DFT results

According to GW (G0W0@PBE), rock-salt CaSe (-3% biaxial strain parallel to (001)) has a calculated Eg^dir of 4.405 eV. When unstrained CaSe (Fm-3m) is measured, the smallest direct gap is 4.9 eV.